Calculated properties

We ran vdW-DF3-opt1 on InGeSb in P3m1 and found that its average DOS within approximately ±0.4 eV of the Fermi level is 0.366 states/eV per atom.

We ran rev-vdW-DF2 on TiVWCo intermetallic in Imm2 and found that its average DOS within approximately ±0.4 eV of the Fermi level is 0.805 states/eV per atom.

When Lu3Pd6AgAu2 intermetallic in C2/m is calculated with DFT (PBEsol), the average DOS within approximately ±0.4 eV of the Fermi level is 0.247 states/eV per atom, the VRH shear modulus G is 62.26 GPa, the VRH-averaged elastic modulus E is 164.4 GPa, the highest phonon frequency at q = 0 for the cell used in the calculation is 179.8 1/cm, the mixing enthalpy with respect to P4/mmm LuPd2Ag and P4/mmm LuPd2Au is -0.954 meV/atom and the isotropic Poisson ratio (VRH) is 0.320.

When Ni2Cu3Al2 intermetallic in C2/m is calculated with AM05, the average DOS within approximately ±0.4 eV of the Fermi level is 0.411 states/eV per atom.

When Zr2CN in P4mm is calculated with r2SCAN meta-GGA, the average DOS within approximately ±0.4 eV of the Fermi level is 0.243 states/eV per atom.

We ran DFT-LDA on Rh4Co intermetallic in C2/m and found that its average DOS within approximately ±0.4 eV of the Fermi level is 1.369 states/eV per atom, its spin polarization around the Fermi energy is -5.08 % and its highest spin magnetic moment among all atomic sites is 1.551 μB.

We ran r2SCAN+rVV10 on Y6N3S2O in C2/m (using the Sc6N3S2O cell parameters) and found that its average DOS within approximately ±0.4 eV of the Fermi level is 0.214 states/eV per atom.

When In in Cmcm is calculated with HSE06 hybrid DFT, the average DOS within approximately ±0.4 eV of the Fermi level is 0.426 states/eV per atom.

When Fe3GaZn2 intermetallic in P6/mmm is calculated with DFT-LDA (remark: not the ground state), the average DOS within approximately ±0.4 eV of the Fermi level is 1.130 states/eV per atom and the highest spin magnetic moment among all atomic sites is 1.981 μB.

We ran DFT (PBEsol) on Hf3ZrTa2N6 (hafnium zirconium tantalum nitride) in C2 and found that its average DOS within approximately ±0.4 eV of the Fermi level is 0.337 states/eV per atom and its highest phonon frequency at q = 0 for the cell used in the calculation is 588.8 1/cm.

When ScPdAg intermetallic in Fmm2 is calculated with BLYP, the average DOS within approximately ±0.4 eV of the Fermi level is 0.537 states/eV per atom.

When MnRh (tetragonal CuAu (L1_0) type, P4/mmm) is measured, the ordered moment is 2.3 μB (for Mn, 77 K, neutron diffraction). We ran DFT (PBEsol) on MnRh intermetallic in Pmma and found that its average DOS within approximately ±0.4 eV of the Fermi level is 1.027 states/eV per atom, its highest phonon frequency at q = 0 for the cell used in the calculation is 266.6 1/cm and its highest spin magnetic moment among all atomic sites is 2.249 μB.

We ran DFT (PBEsol) on In10PN in P2/m (on the lattice of Y10PN) and found that its average DOS within approximately ±0.4 eV of the Fermi level is 0.469 states/eV per atom.

We ran DFT (PBEsol) on ScRh2PtB in P4/mmm and found that its average DOS within approximately ±0.4 eV of the Fermi level is 0.160 states/eV per atom.

We ran BEEF-vdW on ZrSnSe2Te2 in Pm and found that its average DOS within approximately ±0.4 eV of the Fermi level is 0.315 states/eV per atom.

We ran r2SCAN+SOC on Hf8Rh2AgAu in I4/mmm and found that its average DOS within approximately ±0.4 eV of the Fermi level is 0.572 states/eV per atom and its mixing enthalpy with respect to P4/mmm Hf4RhAu and P4/mmm Hf4RhAg is -2.816 meV/atom.

When nine-layer rhombohedral BaRuO3 (strained +3.6% in shear between [1-100] and [11-20]) is calculated with DFT (PBEsol), the average DOS within approximately ±0.4 eV of the Fermi level is 0.588 states/eV per atom, the energy difference ΔE with respect to the unstrained lattice is 2.894 meV/atom and the τ_shear is 1.887 GPa.

We ran HSE06+D3(BJ) on ZnCu3O4 (zinc copper oxide) in Pm-3m and found that its average DOS within approximately ±0.4 eV of the Fermi level is 0.422 states/eV per atom and its highest phonon frequency at q = 0 for the cell used in the calculation is 497.9 1/cm.

We ran r2SCAN+rVV10 on ordered Sn0.25Ge0.75Te in P3m1 and found that its average DOS within approximately ±0.4 eV of the Fermi level is 0.117 states/eV per atom, its highest phonon frequency at q = 0 for the cell used in the calculation is 206.0 1/cm and its mixing enthalpy with respect to P3m1 GeTe and P3m1 SnTe is 6.822 meV/atom.

We ran r2SCAN-L on HfMoN2 (hafnium molybdenum nitride) in P-6 and found that its average DOS within approximately ±0.4 eV of the Fermi level is 0.213 states/eV per atom.

When La6As2PSb3 in C2/m is calculated with optB88-vdW, the average DOS within approximately ±0.4 eV of the Fermi level is 0.199 states/eV per atom.

We ran rev-vdW-DF2 on MoWReS5Te in Cm and found that its average DOS within approximately ±0.4 eV of the Fermi level is 0.340 states/eV per atom.

When Ni3Cu intermetallic in R-3m is calculated with optB88-vdW, the average DOS within approximately ±0.4 eV of the Fermi level is 1.318 states/eV per atom, the spin polarization around the Fermi energy is -50.90 % and the highest spin magnetic moment among all atomic sites is 0.599 μB.

We ran DFT (PBEsol) on Sc9Hf2Zr in Immm (-0.75% uniaxial strain along [010]) and found that its average DOS within approximately ±0.4 eV of the Fermi level is 1.471 states/eV per atom, its energy difference ΔE with respect to the unstrained lattice is 0.052 meV/atom and its σ (uniaxial, tension positive) is -0.393 GPa.

When MnPb2 in I4/mcm (on the lattice of MnSn2) is calculated with HSE06 hybrid DFT, the average DOS within approximately ±0.4 eV of the Fermi level is 0.445 states/eV per atom, the spin polarization around the Fermi energy is -21.18 %, the highest phonon frequency at q = 0 for the cell used in the calculation is 222.5 1/cm and the highest spin magnetic moment among all atomic sites is 4.290 μB.

When Ta4GaGe (tantalum gallium germanide) in I422 is calculated with r2SCAN meta-GGA, the average DOS within approximately ±0.4 eV of the Fermi level is 0.529 states/eV per atom and the highest phonon frequency at q = 0 for the cell used in the calculation is 304.7 1/cm.

We ran HSE06 hybrid DFT on BaSrMg4Ag6 intermetallic in P6/mmm (+1.5% equibiaxial strain in (10-10)) and found that its average DOS within approximately ±0.4 eV of the Fermi level is 0.401 states/eV per atom.

In experiments on ScAl3 (L1_2, Pm-3m), the Young's modulus is 166 GPa (298 K). In experiments on ScAl3 (Pm-3m), the shear modulus is 68 GPa. When ScAl3 in R-3m is calculated with r2SCAN meta-GGA, the average DOS within approximately ±0.4 eV of the Fermi level is 0.313 states/eV per atom, the VRH shear modulus G is 81.07 GPa, the VRH-averaged elastic modulus E is 189.2 GPa, the elastic modulus C11 is 205.5 GPa, the elastic modulus C12 is 42.19 GPa and the elastic modulus C13 is 38.78 GPa.

When Mg6Hf2ZrIn3 intermetallic in C2/m (under 6 GPa) is calculated with HSE06 hybrid DFT, the average DOS within approximately ±0.4 eV of the Fermi level is 0.337 states/eV per atom.

When Nb4Rh4SbP3 in P-43m is calculated with optB88-vdW, the average DOS within approximately ±0.4 eV of the Fermi level is 0.914 states/eV per atom.

We ran r2SCAN+D3(BJ) on ZrSe in P4/nmm and found that its average DOS within approximately ±0.4 eV of the Fermi level is 0.555 states/eV per atom.

When ordered Sn0.2Ge0.7Si0.1 in Imm2 is calculated with optPBE-vdW, the average DOS within approximately ±0.4 eV of the Fermi level is 0.068 states/eV per atom.